Within HSE06, Be5Cl4F6 (space group P-4) is found to have a theoretical minimum direct energy gap of 7.88 eV. NaLiAl2S4 (space group Pc) was studied in r2SCANh, where its theoretical minimum direct energy gap equals 5.29 eV, its mass per unit volume equals 2.05 g/cm^3 and its formation energy ΔE_cp relative to the most competing phases equals 15 meV atom⁻¹. Experimentally, KAgCdS2 (alloy, P-3m1) has a band gap of 1.92 eV (diffuse reflectance). KAgCdS2 (space group Cmme, no. 67) was studied in HSEsol, where its theoretical minimum direct energy gap equals 2.92 eV, its mass per unit volume equals 4.23 g/cm^3 and its formation energy ΔE_cp relative to the most competing phases equals 32 meV atom⁻¹. Li4VO4F (space group P21, no. 4) was studied in HSE06, where its theoretical minimum direct energy gap equals 5.88 eV. In experiments on Ba2YGaTe5 (Cmc21), the band gap is 1.08 eV (powder, diffuse reflectance). Ba2YGaTe5 (space group Cmc21, no. 36) was studied in HSE06, where its theoretical minimum direct energy gap equals 1.09 eV. Within GGA-PBE, Na3UN3 (space group Pm-3m, no. 221) is found to have a theoretical minimum direct energy gap of 0.65 eV. Within r²SCAN, MgBeH4 (space group I41/amd, no. 141) is found to have a theoretical minimum direct energy gap of 5.23 eV. Within r²SCAN, CuV2O4 (space group C2/m, no. 12) is found to have a theoretical minimum direct energy gap of 0.28 eV. Within PBE0, CsBiF6 (space group R-3) is found to have a theoretical minimum direct energy gap of 6.48 eV, a mass per unit volume of 4.60 g/cm^3 and a formation energy ΔE_cp relative to the most competing phases of -141 meV atom⁻¹. In the lab, Cd4GeSe6 (Cc) shows a band gap of 1.77 eV (single crystal, direct, photocurrent quantum yield spectra) and a density of 5.57 g/cm³ (monoclinic, experimental density). Cd4GeSe6 (space group Cc, no. 9) was studied in HSEsol, where its theoretical minimum direct energy gap equals 1.58 eV, its mass per unit volume equals 5.75 g/cm^3 and its formation energy ΔE_cp relative to the most competing phases equals 11 meV atom⁻¹. Within r2SCAN+rVV10, BiBO3 (bismuth orthoborate) (space group R-3c, no. 167) is found to have a theoretical minimum direct energy gap of 3.70 eV. Experimentally, V2O5 (Pmmn) has a smallest direct gap of 2.3 eV (powder, diffuse reflectance). beta-V2O5 (space group P21/m) was studied in r2SCAN+U, where its theoretical minimum direct energy gap equals 2.20 eV.